Calculations on a nanosheet of MoSSe with HSE06 yield a computed VBM–CBM gap of 2.2 eV.
With PBE0@PBE, we obtain for ordered Sn0.375Si0.625 (#15) (-2.4% [100] uniaxial strain) a computed VBM–CBM gap of 1.4 eV.
Calculations on LiInO2 (I41/amd) with HSE06@PBE yield a computed VBM–CBM gap of 3.1 eV. In experiments on LiInO2 (I41/amd), the band gap is 4.0 eV (tetragonal, powder, UV-vis diffuse reflectance).
With PBE, we obtain for lead aluminum niobium oxide (Pb2AlNbO6) (#123) a computed VBM–CBM gap of 1.0 eV.
Calculations on yttrium scandium gallium nitride (YSc2Ga2N5) (#44) (constrained to the YSc2In2N5 lattice) with PBEsol0 yield a computed VBM–CBM gap of 2.3 eV.
With HSEsol, we obtain for calcite-type AlBO3 (R-3c) a computed VBM–CBM gap of 7.8 eV.
With GW (G0W0@PBE), we obtain for platinum disulfide (PtS2) (#186) a computed VBM–CBM gap of 1.4 eV. Measurements on PtS2 (P-3m1) find a band gap of 0.95 eV (layer-type structure).
With PBE, we obtain for ordered Ge0.25Si0.75O2 (#5) (-1% biaxial strain parallel to (001)) a computed VBM–CBM gap of 4.7 eV.
Calculations on zinc-blende boron phosphide (+3% biaxial strain parallel to (001)) with LDA yield a computed VBM–CBM gap of 0.6 eV. As measured, unstrained BP (F-43m) has a band gap of 2.0 eV (298 K).
Calculations on AlBNP (#156) (biaxially strained by +2% in the (0001) plane, cell otherwise fixed) with GW (G0W0@PBE) yield a computed VBM–CBM gap of 2.1 eV.
Calculations on ordered CdS0.25Se0.25Te0.5 (#6) (-2.4% biaxial strain parallel to (001)) with r2SCAN yield a computed VBM–CBM gap of 0.5 eV.
Calculations on titanium platinum nickel germanide (Ti4Pt3NiGe4) (#160) (+3% biaxial strain parallel to (0001)) with r2SCAN yield a computed VBM–CBM gap of 0.7 eV.
Calculations on cesium tantalum selenide (CsTaSe3) (#186) with PBEsol yield a computed VBM–CBM gap of 0.0 eV.
Calculations on a nanosheet of GaSbSeTe2 with r2SCAN yield a computed VBM–CBM gap of 0.2 eV.
Calculations on ordered GaP0.5Sb0.5 (#166) (constrained to the In2PSb lattice) with WC yield a computed VBM–CBM gap of 0.0 eV.
With WC, we obtain for vanadium titanium silicide (VTi3Si4) (#6) (constrained to the HfTi3Si4 lattice) a computed VBM–CBM gap of 0.0 eV.
Calculations on iron titanium oxide (Fe5TiO8) (#166) (constrained to the Fe5NiO8 lattice) with PBE yield a computed VBM–CBM gap of 0.0 eV.
With PBE, we obtain for TaSbS8 (#89) (remark: doubtful: the gap is so narrow that the bands may be crossed or inverted) a computed VBM–CBM gap of 0.1 eV.
Calculations on ordered ZnZr0.5Ti0.5O3 (#146) with LDA yield a computed VBM–CBM gap of 3.2 eV.
Calculations on a nanosheet of HgSnSeTe (strained +1.5% along both in-plane axes) with LDA yield a computed VBM–CBM gap of 0.3 eV.
With LDA, we obtain for a nanosheet of niobium tungsten rhenium sulfide (NbWReS6) a computed VBM–CBM gap of 1.3 eV.
Calculations on 2H β-gallium selenide (+1.6% biaxial strain parallel to (0001)) with PBEsol+D3(BJ) yield a computed VBM–CBM gap of 0.5 eV. When unstrained GaSe (hexagonal, P63/mmc) is measured, the band gap is 2.09 eV.
With PBE, we obtain for tetragonal barium titanate (#99) (-2.4% [110] uniaxial strain) a computed VBM–CBM gap of 1.9 eV. In experiments on unstrained BaTiO3 (tetragonal, P4mm), the band gap is 3.2 eV.
With LDA (VWN), we obtain for Co2SiGe (P4/mmm) (+2% uniaxial strain along [110]) a computed VBM–CBM gap of 0.0 eV.